LuSeI (Pmmn) was studied in r²SCAN+rVV10, where its shear elastic modulus equals 17.4 GPa, its elastic modulus equals 41.5 GPa, its lateral contraction ratio ν equals 0.19, its calculated density equals 6.33 g cm⁻³, its modulus of hydrostatic compression equals 15.2 GPa and its universal anisotropy factor A_U equals 3.0.
Within r²SCAN, tetragonal CuGaAl4 (I4_1/amd, tetragonal) is found to have a shear elastic modulus of 41.8 GPa, an elastic modulus of 108 GPa, a lateral contraction ratio ν of 0.29, a calculated density of 3.92 g cm⁻³, a modulus of hydrostatic compression of 87.3 GPa and a universal anisotropy factor A_U of 0.39.
Within r²SCAN, monoclinic Y7Fe4C9 (C2/m, monoclinic) is found to have a shear elastic modulus of 63.5 GPa, an elastic modulus of 161 GPa, a lateral contraction ratio ν of 0.27, a calculated density of 5.31 g cm⁻³, a modulus of hydrostatic compression of 116 GPa and a universal anisotropy factor A_U of 1.3.
tetragonal TaRhPtCu (I-4m2, tetragonal) was studied in r²SCAN, where its shear elastic modulus equals 101 GPa, its elastic modulus equals 268 GPa, its lateral contraction ratio ν equals 0.33, its calculated density equals 15.6 g cm⁻³, its modulus of hydrostatic compression equals 255 GPa and its universal anisotropy factor A_U equals 1.0.
Within r²SCAN, Mg3Cu4Al7 (C2/m) is found to have a shear elastic modulus of 43.3 GPa, an elastic modulus of 112 GPa, a lateral contraction ratio ν of 0.29, a calculated density of 3.81 g cm⁻³, a modulus of hydrostatic compression of 88.6 GPa and a universal anisotropy factor A_U of 0.25.
orthorhombic TiV2Ru (Immm, orthorhombic) was studied in r²SCAN, where its shear elastic modulus equals 101 GPa, its elastic modulus equals 262 GPa, its lateral contraction ratio ν equals 0.29, its calculated density equals 7.49 g cm⁻³, its modulus of hydrostatic compression equals 210 GPa and its universal anisotropy factor A_U equals 0.18.
tetragonal Sr2Au4ZnGa3 (P-4m2, tetragonal) was studied in r²SCAN, where its shear elastic modulus equals 19.8 GPa, its elastic modulus equals 54.7 GPa, its lateral contraction ratio ν equals 0.38, its calculated density equals 9.63 g cm⁻³, its modulus of hydrostatic compression equals 77.4 GPa and its universal anisotropy factor A_U equals 1.4.
Cu2TeSe3 (Cc) was studied in r²SCAN, where its shear elastic modulus equals 18.3 GPa, its elastic modulus equals 48.2 GPa, its lateral contraction ratio ν equals 0.32, its calculated density equals 5.83 g cm⁻³, its modulus of hydrostatic compression equals 42.5 GPa and its universal anisotropy factor A_U equals 2.1.
h-ZrRuP was studied in r²SCAN, where its shear elastic modulus equals 95.4 GPa, its elastic modulus equals 251 GPa, its lateral contraction ratio ν equals 0.31, its calculated density equals 8.12 g cm⁻³, its modulus of hydrostatic compression equals 224 GPa and its universal anisotropy factor A_U equals 0.05.
tetragonal Ag2AuSiS4 (I-42m, tetragonal) was studied in r²SCAN, where its shear elastic modulus equals 16.8 GPa, its elastic modulus equals 46.7 GPa, its lateral contraction ratio ν equals 0.39, its calculated density equals 5.49 g cm⁻³, its modulus of hydrostatic compression equals 69.0 GPa and its universal anisotropy factor A_U equals 0.83.
Within r²SCAN, hexagonal Hf2PbC (P6_3/mmc, hexagonal) is found to have a shear elastic modulus of 83.1 GPa, an elastic modulus of 207 GPa, a lateral contraction ratio ν of 0.24, a calculated density of 13.3 g cm⁻³, a modulus of hydrostatic compression of 134 GPa and a universal anisotropy factor A_U of 0.03.
Within r²SCAN, rhombohedral Sc4AgZn2Ga (R-3m, rhombohedral) is found to have a shear elastic modulus of 45.4 GPa, an elastic modulus of 116 GPa, a lateral contraction ratio ν of 0.27, a calculated density of 5.36 g cm⁻³, a modulus of hydrostatic compression of 84.7 GPa and a universal anisotropy factor A_U of 1.4.
Within r²SCAN, monoclinic CsCO2N5 (C2/c, monoclinic) is found to have a shear elastic modulus of 6.4 GPa, an elastic modulus of 16.7 GPa, a lateral contraction ratio ν of 0.32, a calculated density of 2.90 g cm⁻³, a modulus of hydrostatic compression of 15.2 GPa and a universal anisotropy factor A_U of 2.8.
Within r²SCAN, hexagonal Zr2NiAl3 (P6_3/mmc, hexagonal) is found to have a shear elastic modulus of 89.5 GPa, an elastic modulus of 218 GPa, a lateral contraction ratio ν of 0.22, a calculated density of 5.38 g cm⁻³, a modulus of hydrostatic compression of 130 GPa and a universal anisotropy factor A_U of 0.01.
Er2CuGe4O12 (P-1) was studied in r²SCAN, where its shear elastic modulus equals 45.8 GPa, its elastic modulus equals 120 GPa, its lateral contraction ratio ν equals 0.31, its calculated density equals 5.93 g cm⁻³, its modulus of hydrostatic compression equals 93.4 GPa and its universal anisotropy factor A_U equals 1.0.
Within r²SCAN, Cr3Si-type Nb3Sb is found to have a shear elastic modulus of 86.9 GPa, an elastic modulus of 225 GPa, a lateral contraction ratio ν of 0.29, a calculated density of 9.03 g cm⁻³, a modulus of hydrostatic compression of 180 GPa and a universal anisotropy factor A_U of 0.23. In experiments on it, the density is 8.83 g/cm³ (β-W).
triclinic C15H13BrN2 (P-1, triclinic) was studied in r²SCAN+rVV10, where its shear elastic modulus equals 4.3 GPa, its elastic modulus equals 11.3 GPa, its lateral contraction ratio ν equals 0.33, its calculated density equals 1.66 g cm⁻³, its modulus of hydrostatic compression equals 10.4 GPa and its universal anisotropy factor A_U equals 3.6.
tetragonal BaAgAl6 (P4/mmm, tetragonal) was studied in r²SCAN, where its shear elastic modulus equals 36.5 GPa, its elastic modulus equals 91.9 GPa, its lateral contraction ratio ν equals 0.26, its calculated density equals 3.93 g cm⁻³, its modulus of hydrostatic compression equals 62.6 GPa and its universal anisotropy factor A_U equals 0.19.
Within r²SCAN, tetragonal CrFe4Co (P4/mmm, tetragonal) is found to have a shear elastic modulus of 93.2 GPa, an elastic modulus of 237 GPa, a lateral contraction ratio ν of 0.27, a calculated density of 7.93 g cm⁻³, a modulus of hydrostatic compression of 173 GPa and a universal anisotropy factor A_U of 0.48.
Within r²SCAN, tetragonal LaIrAsO (P4/nmm, tetragonal) is found to have a shear elastic modulus of 59.6 GPa, an elastic modulus of 152 GPa, a lateral contraction ratio ν of 0.27, a calculated density of 9.65 g cm⁻³, a modulus of hydrostatic compression of 106 GPa and a universal anisotropy factor A_U of 0.61.
Within r²SCAN, Ca2Ni6SiC (R-3m) is found to have a shear elastic modulus of 55.1 GPa, an elastic modulus of 146 GPa, a lateral contraction ratio ν of 0.32, a calculated density of 5.77 g cm⁻³, a modulus of hydrostatic compression of 138 GPa and a universal anisotropy factor A_U of 0.52.
Within r²SCAN+rVV10, tetragonal RbNdTe4 (P4/nbm, tetragonal) is found to have a shear elastic modulus of 18.2 GPa, an elastic modulus of 45.4 GPa, a lateral contraction ratio ν of 0.24, a calculated density of 5.65 g cm⁻³, a modulus of hydrostatic compression of 27.8 GPa and a universal anisotropy factor A_U of 1.2.
orthorhombic Co3V2O8 (Cmc2_1, orthorhombic) was studied in r²SCAN+U, where its shear elastic modulus equals 59.9 GPa, its elastic modulus equals 156 GPa, its lateral contraction ratio ν equals 0.30, its calculated density equals 4.69 g cm⁻³, its modulus of hydrostatic compression equals 131 GPa and its universal anisotropy factor A_U equals 0.04. When Co3V2O8 (Cmce) is measured, the bulk modulus is 127 GPa (powder, high-pressure XRD to 9.3 GPa). When Co3V2O8 (orthorhombic stable form, Cmce) is measured, the density is 4.69 g/cm³ (X-ray density, X-ray diffraction).
cubic Au2CuAl (Fm-3m, cubic) was studied in r²SCAN, where its shear elastic modulus equals 29.3 GPa, its elastic modulus equals 82.5 GPa, its lateral contraction ratio ν equals 0.41, its calculated density equals 13.3 g cm⁻³, its modulus of hydrostatic compression equals 154 GPa and its universal anisotropy factor A_U equals 10.